[GGA-PBE] AuIn in No. 123, Cmmm symmetry prior to relaxation: arithmetic mean of the Voigt and Reuss shear moduli = 5.99 GPa, E_VRH = 17.46 GPa, elastic stiffness c11 = 80.76 GPa, elastic stiffness c12 = 63.18 GPa, elastic stiffness c13 = 59.93 GPa, elastic stiffness c33 = 93.30 GPa
[PET-MAD-S 1.6 (machine-learned potential)] CdPbSSe in No. 160: arithmetic mean of the Voigt and Reuss shear moduli = 23.40 GPa, E_VRH = 62.29 GPa, elastic stiffness c11 = 89.43 GPa, elastic stiffness c12 = 48.07 GPa, elastic stiffness c13 = 46.52 GPa, elastic stiffness c33 = 91.44 GPa
[PET-OMAD-S (machine-learned potential)] Hf2ZrN2 in No. 166: arithmetic mean of the Voigt and Reuss shear moduli = 106.2 GPa, E_VRH = 269.3 GPa, elastic stiffness c11 = 350.1 GPa, elastic stiffness c12 = 96.86 GPa, elastic stiffness c13 = 127.2 GPa, elastic stiffness c33 = 339.3 GPa
[DFT-LDA] Pb2SSe in P4/mmm: arithmetic mean of the Voigt and Reuss shear moduli = 33.05 GPa, E_VRH = 84.05 GPa, elastic stiffness c11 = 104.2 GPa, elastic stiffness c12 = 66.22 GPa, elastic stiffness c13 = 13.76 GPa, elastic stiffness c33 = 156.2 GPa
[PET-OMat-S (machine-learned potential)] YTi2Si2 in P-3m1: arithmetic mean of the Voigt and Reuss shear moduli = 29.03 GPa, E_VRH = 77.59 GPa, elastic stiffness c11 = 102.6 GPa, elastic stiffness c12 = 71.71 GPa, elastic stiffness c13 = 55.26 GPa, elastic stiffness c33 = 145.7 GPa
[PET-MAD-S 1.6 (machine-learned potential)] HfAl in No. 123, at the lattice parameters of TiAl: arithmetic mean of the Voigt and Reuss shear moduli = 95.83 GPa, E_VRH = 242.4 GPa, elastic stiffness c11 = 301.2 GPa, elastic stiffness c12 = 86.38 GPa, elastic stiffness c13 = 133.6 GPa, elastic stiffness c33 = 238.4 GPa
[rigid-ion Morse (force field)] Mg2ZrGeO6 in No. 146: arithmetic mean of the Voigt and Reuss shear moduli = 76.64 GPa, E_VRH = 198.8 GPa, elastic stiffness c11 = 329.1 GPa, elastic stiffness c12 = 135.6 GPa, elastic stiffness c13 = 85.29 GPa, elastic stiffness c33 = 232.2 GPa
[GGA-PBEsol] B2NP in No. 160: arithmetic mean of the Voigt and Reuss shear moduli = 184.8 GPa, E_VRH = 434.1 GPa, elastic stiffness c11 = 438.5 GPa, elastic stiffness c12 = 98.83 GPa, elastic stiffness c13 = 82.05 GPa, elastic stiffness c33 = 614.4 GPa
[PET-OMAD-S (machine-learned potential)] Ti2VC3 in Immm: arithmetic mean of the Voigt and Reuss shear moduli = 156.8 GPa, E_VRH = 387.7 GPa, VRH Poisson's ratio = 0.237, longitudinal sound velocity v_l (polycrystalline) = 9.225 km s⁻¹, polycrystalline transverse sound velocity = 5.419 km s⁻¹, Debye temperature (elastic) = 845.2 K
[PET-OMAD-S (machine-learned potential)] Cd3PAs in No. 67: arithmetic mean of the Voigt and Reuss shear moduli = 18.41 GPa, E_VRH = 49.91 GPa
[PET-OMAD-S (machine-learned potential)] InAlPSb in No. 25: arithmetic mean of the Voigt and Reuss shear moduli = 25.68 GPa, E_VRH = 67.10 GPa, VRH Poisson's ratio = 0.307, empirical-model Hv = 3.877 GPa, longitudinal sound velocity v_l (polycrystalline) = 4.500 km s⁻¹, polycrystalline transverse sound velocity = 2.377 km s⁻¹
[MACE-MPA-0 (machine-learned potential)] LaYCO in R3m: arithmetic mean of the Voigt and Reuss shear moduli = 69.13 GPa, E_VRH = 176.2 GPa, elastic stiffness c11 = 222.1 GPa, elastic stiffness c12 = 85.21 GPa, elastic stiffness c13 = 83.79 GPa, elastic stiffness c33 = 220.5 GPa
[GGA-PBE] w-InN (remark: doubtful): arithmetic mean of the Voigt and Reuss shear moduli = 52.88 GPa, E_VRH = 138.9 GPa, elastic stiffness c11 = 201.4 GPa, elastic stiffness c12 = 96.26 GPa, elastic stiffness c13 = 77.18 GPa, elastic stiffness c33 = 210.9 GPa [lab value: C12 = 104 GPa (wurtzite, 300 K); InN (P63mc): C11 = 225 GPa (film, grazing-incidence inelastic x-ray scattering), C13 = 108 GPa (film, grazing-incidence inelastic x-ray scattering), C33 = 265 GPa (film, grazing-incidence inelastic x-ray scattering)]
[MACE-MPA-0+D3(BJ) (machine-learned potential)] YLuO3 in No. 155: arithmetic mean of the Voigt and Reuss shear moduli = 69.56 GPa, E_VRH = 180.6 GPa, elastic stiffness c11 = 270.5 GPa, elastic stiffness c12 = 134.6 GPa, elastic stiffness c13 = 93.03 GPa, elastic stiffness c33 = 193.9 GPa
[GGA-PBEsol] Ti2N2O in No. 139: arithmetic mean of the Voigt and Reuss shear moduli = 44.19 GPa, E_VRH = 122.5 GPa, VRH Poisson's ratio = 0.386, longitudinal sound velocity v_l (polycrystalline) = 8.465 km s⁻¹, polycrystalline transverse sound velocity = 3.645 km s⁻¹
[GGA-PBEsol] CdS in P63mc, on the lattice of CdSe: arithmetic mean of the Voigt and Reuss shear moduli = 19.48 GPa, E_VRH = 48.79 GPa, elastic stiffness c11 = 60.28 GPa, elastic stiffness c12 = 21.47 GPa, elastic stiffness c13 = 16.32 GPa [lab value: unstrained CdS (B4 (α-ZnS type), P63mc): C12 = 52.08 GPa (300 K); unstrained CdS (P63mc): C13 = 51 GPa; unstrained CdS (hexagonal, P63mc): shear modulus = 15 GPa (polycrystal, 293 K), Young's modulus = 42 GPa (polycrystal, 293 K), C11 = 84.31 GPa (single crystal, 298 K)]
[PET-OMat-S (machine-learned potential)] Zr5C2N3 in C2/m: arithmetic mean of the Voigt and Reuss shear moduli = 152.5 GPa, E_VRH = 375.3 GPa, VRH Poisson's ratio = 0.231, longitudinal sound velocity v_l (polycrystalline) = 7.926 km s⁻¹, polycrystalline transverse sound velocity = 4.690 km s⁻¹, Debye temperature (elastic) = 666.3 K
[PET-MAD-S 1.6 (machine-learned potential)] Rb2AgBiCl6 in P4/mmm: arithmetic mean of the Voigt and Reuss shear moduli = 8.31 GPa, E_VRH = 22.39 GPa, elastic stiffness c11 = 62.89 GPa, elastic stiffness c12 = 15.27 GPa, elastic stiffness c13 = 10.98 GPa, elastic stiffness c33 = 32.36 GPa
[PET-OMat-S (machine-learned potential)] Mn2PdPtNi4 in Pmm2: arithmetic mean of the Voigt and Reuss shear moduli = 81.00 GPa, E_VRH = 207.8 GPa, VRH Poisson's ratio = 0.282, longitudinal sound velocity v_l (polycrystalline) = 5.008 km s⁻¹, polycrystalline transverse sound velocity = 2.757 km s⁻¹, Debye temperature (elastic) = 393.3 K
[MACE-MPA-0 (machine-learned potential)] NbTiO4 in No. 14: arithmetic mean of the Voigt and Reuss shear moduli = 72.22 GPa, E_VRH = 192.4 GPa, ΔE (vs. P4/mmm phase) = -179.9 meV atom⁻¹, VRH Poisson's ratio = 0.332, longitudinal sound velocity v_l (polycrystalline) = 7.657 km s⁻¹, polycrystalline transverse sound velocity = 3.838 km s⁻¹
[SevenNet-0 (machine-learned potential)] HfN in P63/mmc: arithmetic mean of the Voigt and Reuss shear moduli = 108.5 GPa, E_VRH = 287.4 GPa, energy relative to the rock-salt phase = 18.89 meV atom⁻¹, VRH Poisson's ratio = 0.325, longitudinal sound velocity v_l (polycrystalline) = 5.528 km s⁻¹, polycrystalline transverse sound velocity = 2.818 km s⁻¹ [lab value: HfN (Fm-3m): Young's modulus = 420 GPa (ceramic, 298 K, 5% porosity), Poisson's ratio = 0.28 (sound velocity); HfN (rock salt, Fm-3m): shear modulus = 174 GPa]
[SevenNet-0 (machine-learned potential)] SnSi3O8 in No. 5: arithmetic mean of the Voigt and Reuss shear moduli = 24.57 GPa, E_VRH = 43.53 GPa, VRH Poisson's ratio = -0.114, longitudinal sound velocity v_l (polycrystalline) = 4.013 km s⁻¹, polycrystalline transverse sound velocity = 2.979 km s⁻¹, Debye temperature (elastic) = 374.5 K
[GGA-PBEsol] FeSi-type CoGe: arithmetic mean of the Voigt and Reuss shear moduli = 88.13 GPa, E_VRH = 228.6 GPa, elastic stiffness c11 = 290.2 GPa, elastic stiffness c12 = 136.6 GPa, elastic stiffness c44 = 96.62 GPa
[PET-MAD-S 1.6+D3(BJ) (machine-learned potential)] LuScInN3 in No. 44: arithmetic mean of the Voigt and Reuss shear moduli = 127.2 GPa, E_VRH = 310.2 GPa, VRH Poisson's ratio = 0.220, longitudinal sound velocity v_l (polycrystalline) = 6.447 km s⁻¹, polycrystalline transverse sound velocity = 3.865 km s⁻¹, Debye temperature (elastic) = 552.3 K
[SevenNet-l3i5+D3(BJ) (machine-learned potential)] Y3Ga2AlN6 in No. 8: arithmetic mean of the Voigt and Reuss shear moduli = 38.98 GPa, E_VRH = 106.5 GPa, VRH Poisson's ratio = 0.366, longitudinal sound velocity v_l (polycrystalline) = 6.074 km s⁻¹, polycrystalline transverse sound velocity = 2.789 km s⁻¹, Debye temperature (elastic) = 385.6 K
[PET-OMAD-S (machine-learned potential)] Zr4As5P3 in Pm: arithmetic mean of the Voigt and Reuss shear moduli = 75.41 GPa, E_VRH = 186.8 GPa
[DFT-LDA] BiSb7 in No. 160: arithmetic mean of the Voigt and Reuss shear moduli = 27.22 GPa, E_VRH = 68.34 GPa, elastic stiffness c11 = 100.6 GPa, elastic stiffness c12 = 29.40 GPa, elastic stiffness c13 = 30.67 GPa, elastic stiffness c33 = 54.25 GPa
[GGA-PBE] In6P5As in C222: arithmetic mean of the Voigt and Reuss shear moduli = 30.18 GPa, E_VRH = 77.07 GPa, VRH Poisson's ratio = 0.277, empirical-model Hv = 4.557 GPa, longitudinal sound velocity v_l (polycrystalline) = 4.553 km s⁻¹
[PET-MAD-S 1.6 (machine-learned potential)] InGa4Al3Sb8 in R3m: arithmetic mean of the Voigt and Reuss shear moduli = 26.06 GPa, E_VRH = 66.23 GPa, elastic stiffness c11 = 87.88 GPa, elastic stiffness c12 = 30.66 GPa, elastic stiffness c13 = 25.13 GPa, elastic stiffness c33 = 95.59 GPa
[SevenNet-0 (machine-learned potential)] Al3Mn in Pm-3m: arithmetic mean of the Voigt and Reuss shear moduli = 17.61 GPa, E_VRH = 49.42 GPa, elastic stiffness c11 = 93.72 GPa, elastic stiffness c12 = 81.45 GPa, elastic stiffness c44 = 34.43 GPa, VRH Poisson's ratio = 0.404
[SevenNet-0 (machine-learned potential)] anatase HfO2 in I41/amd: arithmetic mean of the Voigt and Reuss shear moduli = 48.05 GPa, E_VRH = 132.0 GPa, ΔE (vs. Pca21 phase) = -16.59 meV atom⁻¹, VRH Poisson's ratio = 0.374, longitudinal sound velocity v_l (polycrystalline) = 5.397 km s⁻¹, polycrystalline transverse sound velocity = 2.423 km s⁻¹ [lab value: HfO2 (P21/c): shear modulus = 109.2 GPa (powder, sonic resonance at room temperature); HfO2 (monoclinic, P21/c): Young's modulus = 240 GPa (298 K); HfO2 (phase not stated): Poisson's ratio = 0.25 (bulk value)]
[SevenNet-l3i5 (machine-learned potential)] Cu2GeSe3 in Cm: arithmetic mean of the Voigt and Reuss shear moduli = 15.18 GPa, E_VRH = 41.78 GPa, maximum zone-centre phonon frequency ω_max of the modelled cell = 243.1 cm^-1, ΔE vs. Imm2 order = 44.84 meV atom⁻¹